DFT results

compound	space group	case	functional	calculated band gap [eV]	experimental value
cubic HfRuCu4	F-43m, No. 216	-	LDA	0.0	-
orthorhombic oxygen (O)	Cmme, No. 67	-	LDA	0.8	-
monoclinic Mg2RuIn2Ga	C2/m, No. 12	-	HSE06	0.0	-
rhombohedral Li2TiTeO6	R3, No. 146	-	AM05+U	3.2	Li2TiTeO6 (Pnn2): band gap 3.67 eV
rhombohedral Al3B2As5	R3m, No. 160	+2.4% biaxial strain in the (10-10) plane, other dimensions held	PBEsol	0.3	-
tetragonal BeCu2GeS4	I-42m, No. 121	-	HSE06	1.7	-
tetragonal YScCu2O2Te2	P4mm, No. 99	on the lattice of YScCu2O2Se2	HSEsol	1.6	-
orthorhombic Ba2PdO4	Cmmm, No. 65	-	B3LYP+SOC	2.0	-
hexagonal InGaO3	P63/mmc, No. 194	+1.6% biaxial strain in the (11-20) plane, other dimensions held	r2SCAN	1.9	unstrained InGaO3 (β-Ga2O3 type, C2/m): band gap 3.3 eV (approximate)
triclinic Ba2Te2SeS	P1, No. 1	-1.2% biaxial strain in the (001) plane	evGW0@r2SCAN	1.9	-
NaCl-type cadmium sulfide	-	-	HSE06	1.2	CdS (hexagonal, P63mc): band gap 2.53 eV
chalcopyrite magnesium silicon nitride	-	+4.5% uniaxial strain along [110]	r2SCAN	4.2	unstrained MgSiN2 (Pna21): band gap 5.6 eV (X-ray emission and absorption)